Calculated properties

According to EAM (force field), AgAl2Cu (P-6m2, no. 187) (-1.5% equibiaxial strain in (0001)) (remark: doubtful: it relaxed to a cell whose proportions differ from the given one's by over 8%; without LO-TO splitting) has a maximum zone-center phonon frequency (no LO-TO splitting) of 270 cm^-1.
At the SevenNet-0 (machine-learned potential) level, BiNiY (F-43m, no. 216) (using the YPdBi cell parameters) (remark: without LO-TO splitting) shows a maximum zone-center phonon frequency (no LO-TO splitting) of 129 cm^-1.
According to PET-OMat-S+D3(BJ) (machine-learned potential), a two-dimensional (2D) nanosheet of SSeW (-1% in-plane biaxial strain) (remark: without LO-TO splitting) has a maximum zone-center phonon frequency (no LO-TO splitting) of 419 cm^-1.
When InAs (P63mc) is measured, the highest zone-centre phonon is 217.2 cm⁻¹ (nanostructure, 78 K, Raman scattering). According to GGA-PBEsol, wurtzite InAs (P63mc) (remark: without LO-TO splitting) has a maximum zone-center phonon frequency (no LO-TO splitting) of 211 cm^-1.
At the PET-OMAD-S+D3(BJ) (machine-learned potential) level, BaPbSn2O6 (Amm2) (remark: without LO-TO splitting) shows a maximum zone-center phonon frequency (no LO-TO splitting) of 705 cm^-1.
According to LDA, CuO2Sn (P4mm, no. 99) (remark: without LO-TO splitting) has a maximum zone-center phonon frequency (no LO-TO splitting) of 561 cm^-1.
According to PBE+D3(BJ), Cl2Zn (R-3m, no. 166) (remark: without LO-TO splitting) has a maximum zone-center phonon frequency (no LO-TO splitting) of 253 cm^-1.
According to GGA-PBE, C2ILa3 (P-3m1, no. 164) (remark: without LO-TO splitting) has a maximum zone-center phonon frequency (no LO-TO splitting) of 440 cm^-1.
At the PET-OMAD-S (machine-learned potential) level, CdO2Zn (P3m1, no. 156) ((0001) plane strained biaxially by +2.4%, remaining dimensions unchanged) (remark: without LO-TO splitting) shows a maximum zone-center phonon frequency (no LO-TO splitting) of 493 cm^-1.
According to GGA-PBE, AgBaLaO6Te (F-43m, no. 216) (remark: without LO-TO splitting) has a maximum zone-center phonon frequency (no LO-TO splitting) of 632 cm^-1.
At the GGA-PBEsol level, CdMgS2 (R3m, no. 160) (+3% equibiaxial strain in (10-10)) (remark: without LO-TO splitting) shows a maximum zone-center phonon frequency (no LO-TO splitting) of 315 cm^-1.
At the GGA-PBEsol level, a two-dimensional (2D) nanosheet of In2SSe (in-plane uniaxial ε = +4%, ⊥ shortest lattice translation) (remark: without LO-TO splitting) shows a maximum zone-center phonon frequency (no LO-TO splitting) of 281 cm^-1.
According to PET-OMat-S (machine-learned potential), Cd2CrMnPt2 (R3m, no. 160) (remark: not the ground state; without LO-TO splitting) has a maximum zone-center phonon frequency (no LO-TO splitting) of 154 cm^-1.
At the GGA-PBEsol level, BiO2ScSe (I4mm, no. 107) (remark: without LO-TO splitting) shows a maximum zone-center phonon frequency (no LO-TO splitting) of 512 cm^-1.
At the MACE-MPA-0 (machine-learned potential) level, SnPbS2 (P4/mmm) (+1.5% shear strain between [110] and [001]) (remark: without LO-TO splitting) shows a maximum zone-center phonon frequency (no LO-TO splitting) of 126 cm^-1.
When unstrained Cs2F6Ge (Fm-3m) is measured, the highest zone-centre phonon is 614 cm⁻¹ (powder, Raman). At the GGA-PBEsol level, Cs2F6Ge (Fm-3m, no. 225) (using the Cs2SiF6 cell parameters) (remark: without LO-TO splitting) shows a maximum zone-center phonon frequency (no LO-TO splitting) of 575 cm^-1.
At the PET-OMat-S (machine-learned potential) level, rock-salt TiC (Fm-3m) (+3% biaxial strain in the (111) plane) (remark: without LO-TO splitting) shows a maximum zone-center phonon frequency (no LO-TO splitting) of 443 cm^-1.
Experiment gives unstrained ClCu (F-43m) a highest zone-centre phonon of 173 cm⁻¹ (single crystal, 80 K, Raman). At the PBE+D4 level, zinc-blende ClCu (+1% uniaxial strain parallel to [001]) (remark: without LO-TO splitting) shows a maximum zone-center phonon frequency (no LO-TO splitting) of 163 cm^-1.
At the GGA-PBE level, Al8BaSr (Cmmm, no. 65) (+0.8% uniaxial strain parallel to [100]) (remark: without LO-TO splitting) shows a maximum zone-center phonon frequency (no LO-TO splitting) of 350 cm^-1.
According to LDA, MgS2Sn (P4/mmm, no. 123) (remark: without LO-TO splitting) has a maximum zone-center phonon frequency (no LO-TO splitting) of 191 cm^-1.
According to GGA-PBE, AlN3Sc2 (I4/mmm, no. 139) (remark: without LO-TO splitting) has a maximum zone-center phonon frequency (no LO-TO splitting) of 699 cm^-1.
At the PET-MAD-S 1.6 (machine-learned potential) level, a sheet of InSe (remark: without LO-TO splitting) shows a maximum zone-center phonon frequency (no LO-TO splitting) of 228 cm^-1.
According to PET-OMAD-S (machine-learned potential), Ti2Pt2SiGe (P-4m2) (remark: without LO-TO splitting) has a maximum zone-center phonon frequency (no LO-TO splitting) of 341 cm^-1.
Experiment gives ClK (Fm-3m) a highest zone-centre phonon of 145.4 cm⁻¹. According to PBE+D3(BJ), ClK (remark: without LO-TO splitting) has a maximum zone-center phonon frequency (no LO-TO splitting) of 147 cm^-1.
According to MACE-MPA-0 (machine-learned potential), HfSi4C3Ge2 (P3m1) (remark: without LO-TO splitting) has a maximum zone-center phonon frequency (no LO-TO splitting) of 795 cm^-1.
At the MACE-MPA-0 (machine-learned potential) level, InGa4AlN6 (P3m1) (remark: without LO-TO splitting) shows a maximum zone-center phonon frequency (no LO-TO splitting) of 719 cm^-1.
According to vdW-DF-C09, tetragonal InTe (I4/mcm) (remark: without LO-TO splitting) has a maximum zone-center phonon frequency (no LO-TO splitting) of 183 cm^-1.
According to SevenNet-l3i5 (machine-learned potential), AlInMo6 (Pm-3, no. 200) (remark: without LO-TO splitting) has a maximum zone-center phonon frequency (no LO-TO splitting) of 315 cm^-1.
At the PBE+U level, FHfN (F-43m, no. 216) (remark: without LO-TO splitting) shows a maximum zone-center phonon frequency (no LO-TO splitting) of 531 cm^-1.
At the SevenNet-0 (machine-learned potential) level, Cd2Ge2I3N3 (R3, no. 146) (remark: without LO-TO splitting) shows a maximum zone-center phonon frequency (no LO-TO splitting) of 589 cm^-1.
According to MACE-MPA-0 (machine-learned potential), NiTe (P6_3/mmc, no. 194) (using the PdTe cell parameters) (remark: without LO-TO splitting) has a maximum zone-center phonon frequency (no LO-TO splitting) of 133 cm^-1.
At the PBE+D3(BJ) level, B4N3P (P-6m2, no. 187) (remark: without LO-TO splitting) shows a maximum zone-center phonon frequency (no LO-TO splitting) of 1659 cm^-1.